- scheelite calcium tungsten oxide: rev-vdW-DF2 formation energy -2.8 eV per atom; vs expt.: formation enthalpy -381.5 kcal/mol (298 K, hydrogen reduction equilibrium)
- Ca2ClCuO2 (R-3m): r²SCAN volume 18 Å³ per atom
- Br2CsF (P4mm): r²SCAN volume 34 Å³ per atom
- CaAl2Si2-type As2BaMg2: HSE06 volume 27 Å³ per atom
- PbSnO3 (Imma): HSE06 calculated least direct gap 3.80 eV; vs expt.: PbSnO3 (Fd-3m): band gap 2.8 eV (powder, UV-vis diffuse reflectance)
- H|Si1Ge1|F at +1% strain with 16.5×10¹² holes per cm²: LDA (charged gate) gate voltage -1.40 V, capacitance-equivalent thickness 1.75 nm
- copper iron sulfide (I-42d): r2SCAN+rVV10 magnetic moment 0.0 μB per atom
- Cu4Ge4Tm3 (Immm): r²SCAN volume 17 Å³ per atom; vs expt.: volume 17.05 Å³/atom (diffraction)
- beta-lead monoxide (Pbcm): HSE06+D3 magnetic moment 0.0 μB per atom
- O2Sc2Se (P63/mmc): HSE06 calculated band gap 2.2 eV
- AsSe4Tl3 (R3m): HSE06 calculated least direct gap 1.69 eV
- Ruddlesden-Popper F7K3Zn2: r2SCAN, with faces that PET-OMat relaxed and DFT didn't formation energy of a 5 nm particle, from slabs that a learned potential alone relaxed -2.823 eV per atom
- O6PbRb2Se2 (R-3m): r²SCAN binding energy of a hydrogen-like donor 69.62 meV, orbital radius of a hydrogen-like donor 8.7 Å, static permittivity that screens a point charge 13.1
- Ni4Pr3Sr (P21/m), compare: mixture: LDA (remark: 4f levels left out) volume in LDA 21.31 Å³ per atom, formation energy in LDA -0.189 eV per atom
- calcium zirconium borate (R-3): r2SCAN+U, scaled to measurement energy of Mn²⁺'s emission from r2SCAN+U 2.25 eV
- H2Pt6Rh9Ti3 (010) surface (C2): r²SCAN surface energy 1.2 J/m²